First-principles data

| Compound | Space group | Case | Functional | Remark | Result | experiment |
|---|---|---|---|---|---|---|
| antifluorite Na2S | - | - | PBEsol | - | volume 23.0 Å^3/atom | volume 23.39 Å³/atom (diffraction) |
| wurtzite BP | P63mc | +2.4% biaxial strain in the (11-20) plane | PBEsol | - | strain component in the direction normal to (11-20) -0.452 % | - |
| CrB-type NiB | - | biaxial ε_∥ = +3%, (001) plane | PBEsol | - | electron-phonon resistivity at 300 K 11.3 μΩ cm | unstrained NiB (Cmcm): resistivity 50 μΩ cm (298 K) |
| A15 Mo3Ge | #223 | - | PBE | - | near-Fermi-level density of states (DOS, window half-width ≈ 0.2 eV) 0.520 states/eV per atom | - |
| TaMo2 | #139 | - | PBEsol+SOC | - | near-Fermi-level density of states (DOS, window half-width ≈ 0.2 eV) 0.432 states/eV per atom; average band velocity magnitude at E_F 7.757 10⁵ m/s | - |
| γ-CuBr | #216 | - | GLLB-SC | - | hole effective mass (harmonic mean over directions) 0.592 m_e | hole mass 1.4 m_e (weighted average) |
| LuCo3B2 | #191 | - | PET-OMAD-S (machine-learned potential) | - | K_0 218 GPa | - |
| LiBeSb | #129 | - | HSE06@PBE | - | calculated E_gap 1.09 eV | - |
| L12 PdCu3 | - | - | optB86b-vdW | - | volume 12.5 Å^3/atom | volume 12.56 Å³/atom (diffraction) |
| CdAgSb | #216 | keeping the MgAgSb lattice | revTPSS | - | near-Fermi-level density of states (DOS, window half-width ≈ 0.2 eV) 0.293 states/eV per atom; average band velocity magnitude at E_F 9.216 10⁵ m/s | - |
| CaCuO2 | #123 | at 10 GPa | PBEsol | - | relative change in volume ΔV/V_0 -6.753 % | - |
| Zr2CN | #160 | - | r2SCAN | - | ΔE_f -1.08 eV atom⁻¹ | - |
| SrAl2Si2 | P-3m1 | - | PET-OMAD-S (machine-learned potential) | - | volume 22.1 Å^3/atom | - |
| zinc-blende ZnSe | F-43m | - | PBEsol | - | K_0 66 GPa | bulk modulus 61.8 GPa |
| SnSiO4 | I-4 | - | LDA | - | ΔE_f -2.28 eV atom⁻¹ | - |
| alpha-Sn | - | +1.6% biaxial (110) strain at constant perpendicular cell length | r2SCAN+SOC | - | near-Fermi-level density of states (DOS, window half-width ≈ 0.2 eV) 0.051 states/eV per atom | - |
| body-centered cubic Mo | - | [001], [110] shear strain component = +3% | PBEsol | - | electron-phonon resistivity at 300 K 5.3 μΩ cm | unstrained Mo (Im-3m): resistivity 5.2 μΩ cm (293 K) |
| FeAs2 | #58 | +3% strain applied along the [100] axis | GW (G₀W₀@PBEsol) | - | calculated direct band gap 0.571 eV | - |
| antifluorite Rb2S | - | +2.25% strain applied along the [001] axis | PBEsol | - | K_0 17 GPa | - |
| TiMoN2 | P-6m2 | - | LDA | - | near-Fermi-level density of states (DOS, window half-width ≈ 0.2 eV) 0.367 states/eV per atom; average band velocity magnitude at E_F 2.095 10⁵ m/s | - |
| MgZnSe2 | #160 | - | PBEsol | - | unit-cell parameter a 4.085 Å; cell parameter along the c axis 20.14 Å; theoretical density 4.238 g/cm3; avg. NN distance r_NN 2.474 Å | - |
| hcp Mg | #194 | - | vdW-DF2 | - | volume 22.9 Å^3/atom | volume 23.79 Å³/atom (diffraction) |
| fcc Ti | - | - | WC | - | volume 16.7 Å^3/atom | Ti (P63/mmc): volume 17.66 Å³/atom (diffraction) |
| TiAgAl2 | #123 | - | PBEsol | - | K_0 120 GPa | - |
| rhombohedral YOF | - | - | r2SCAN | without LO-TO splitting | ω_max(Γ) 484 cm^-1 | - |
| zincblende ZnS | #216 | - | PBE | - | K_0 71 GPa | bulk modulus 75.2 GPa (sphalerite, adiabatic) |
| rocksalt ScAs | - | - | PBE | - | volume 20.7 Å^3/atom | volume 20.39 Å³/atom (diffraction) |
| zinc-blende InP | F-43m | -1.2% uniaxial strain along [111] | SevenNet-l3i5+D3(BJ) (machine-learned potential) | - | volume 25.4 Å^3/atom | unstrained InP (F-43m): volume 25.03 Å³/atom (diffraction) |
| Cs2AgSbCl6 double perovskite | #225 | +3.6% biaxial (111) strain at constant perpendicular cell length | r2SCAN | - | hole effective mass (harmonic mean over directions) 0.472 m_e; strain energy 13.05 meV per atom; mean in-plane stress σ_∥ (positive = tensile) 1.884 GPa | - |
| cubic BAs | - | +3% biaxial (001) strain at constant perpendicular cell length | SCAN | - | hole effective mass (harmonic mean over directions) 0.216 m_e; strain energy 25.09 meV per atom; mean in-plane stress σ_∥ (positive = tensile) 9.587 GPa | - |
| L12 ScAl3 | - | at 15 GPa | PBEsol | without LO-TO splitting | ω_max(Γ) 409 cm^-1 | - |
| LaIn3 | #221 | - | r2SCAN | - | volume 27.2 Å^3/atom | - |